First-principles data

[HSEsol] ordered AlTe0.5Se0.5 (space group P63mc, No. 186), P_Se, 1 out of 8: theoretical widest gap near the Fermi level = 0.864 eV, theoretical gap between filled and empty levels = 0.000 eV
[PBEsol] GaAl2N3 (space group P3m1, No. 156), (11-20) facet, film thickness 9.4 Å: surface energy = 2.26 J/m²
[PBE] ordered SnSe1.25S0.75 (space group Cm, No. 8), sheet, 1L nanosheet (remark: doubtful): electron affinity = 5.33 eV
[HSE06] ordered Sn0.5Ge0.5Se2, sheet: ionization energy = 6.24 eV
[PBEsol] VSnO4 (space group Cmmm, No. 65), Vac_O^{×} (next to 1 Sn and 2 V), 24-site supercell, all Δμ = 0 relative to the elemental phases: formation energy = 4.13 eV
[rSCAN] ZrTiPt2Se4Te4, sheet (remark: doubtful): ionization energy = 5.03 eV
[PBE] TiNbGe4 (space group Amm2, No. 38), (010) facet, film thickness 9.3 Å: density of states within about 0.2 eV of the Fermi level = 0.555 states/eV per atom
[r²SCAN] MoReSe4, sheet: work function = 4.42 eV
[RPBE] C (space group Fd-3m): theoretical band gap = 4.29 eV; vs observed: band gap = 5.47 eV (diamond II)
[PBEsol+D3] GaAlO3 (space group R3c) (remark: doubtful: it includes the strain energy of another functional's geometry): formation energy = -2.61 eV per atom
[PBEsol] TaMoTeSe3, sheet: formation energy = -0.63 eV per atom
[PBEsol] Ge2N2O (space group Cmc21), (010) surface, 8.7 Å film: electron affinity = 4.83 eV
[r²SCAN+D3(BJ)] ordered Mg0.5Hg0.5Se (space group R3m, No. 160), (11-20) facet, film thickness 6.4 Å (remark: doubtful: it includes the strain energy of another functional's geometry): surface energy = 0.49 J/m²
[PBEsol] RuO2 (space group Pa-3), (001) surface, 4.8 Å film: density of states within about 0.2 eV of the Fermi level = 0.586 states/eV per atom
[r²SCAN] BeFeCo2 (space group Fm-3m): largest spin moment on one atom = 2.671 μB
[PBEsol] In5P4Sb (space group I-4m2): shear modulus (Hill average) = 28.00 GPa, Young's modulus (Hill average) = 72.69 GPa, elastic constant C11 = 104.1 GPa, elastic constant C12 = 30.04 GPa, elastic constant C13 = 47.07 GPa, elastic constant C33 = 83.41 GPa
[PBE] HfZr2N3 (space group Pmmn, No. 59): lattice constant a = 3.231 Å, lattice constant b = 4.575 Å, lattice constant c = 9.726 Å
[PBE+D3(BJ)] Si2CGe (space group P-4m2, No. 115), Si_C^{×}, 32-site supercell, all Δμ = 0 relative to the elemental phases (remark: doubtful: it includes the strain energy of another functional's geometry): formation energy = -0.40 eV
[MACE-MPA-0 (machine-learned potential)] TiS2 (space group P-3m1), sheet, 1 layer (remark: doubtful: it includes the strain energy of another functional's geometry): formation energy = -1.28 eV per atom
[PBE+D3(BJ)] InSbTe3 (space group R3m): lattice constant a = 4.264 Å, lattice constant c = 29.09 Å, density = 6.735 g/cm³, mean distance to the nearest neighbour = 2.976 Å, mean spacing of the layers = 9.698 Å
[HSE06] ScAlN2 (space group P4/mmm), (110) surface, 8.7 Å film: theoretical band gap = 2.46 eV
[r²SCAN] TiMo (space group Cmmm, No. 65), (100) facet, film thickness 6.3 Å: density of states within about 0.2 eV of the Fermi level = 1.368 states/eV per atom
[LDA] Co6MoSi6 (space group P6/mmm, No. 191), (10-11) facet, film thickness 11.0 Å: work function = 5.12 eV
[HSEsol] ordered Ga0.5Al0.5N (space group R3m, No. 160), (11-20) facet, film thickness 4.7 Å: theoretical band gap = 2.56 eV
[r²SCAN+D3(BJ)] boron thiophosphate (space group I222, No. 23), V_B^{×}, 36-atom simulation cell, +2.4% equibiaxial strain parallel to (001): theoretical widest gap near the Fermi level = 1.631 eV, theoretical gap between filled and empty levels = 0.000 eV; vs observed: undoped BPS4 (alloy, Ibam): band gap = 3.3 eV (UV-vis-NIR spectroscopy)
[r²SCAN] ordered Ge0.75Si0.25O2 (space group C2, No. 5): lattice constant a = 7.048 Å, lattice constant b = 7.043 Å, lattice constant c = 7.026 Å
[PET-MAD-S 1.6+D3(BJ) (machine-learned potential)] PbZnSeTe (space group R3m, No. 160): shear modulus (Hill average) = 11.83 GPa, Young's modulus (Hill average) = 30.34 GPa, elastic constant C11 = 63.60 GPa, elastic constant C12 = 22.75 GPa, elastic constant C13 = 8.94 GPa, elastic constant C33 = 26.20 GPa
[SevenNet-0 (machine-learned potential)] antimony selenide, V_Sb^{×} (3-fold site) in a sheet, 30-atom host supercell, Se-rich regime: formation energy = 0.37 eV
[LDA] ditantalum silicide (space group I4/mcm, No. 140), (101) facet, film thickness 7.7 Å: work function = 4.32 eV
[PBE] ordered AlAs0.5Sb0.5 (space group P-4m2, No. 115): lattice constant a = 4.236 Å, lattice constant c = 11.93 Å, density = 3.889 g/cm³, mean distance to the nearest neighbour = 2.575 Å, shortest distance between two atoms = 2.522 Å
[LDA] NaLiTaNbO6 (space group R3) (remark: doubtful: it includes the strain energy of another functional's geometry): formation energy = -2.90 eV per atom
[PBE+D3(BJ)] WSSe (space group P-3m1), sheet, 4 layers: ionization energy = 4.44 eV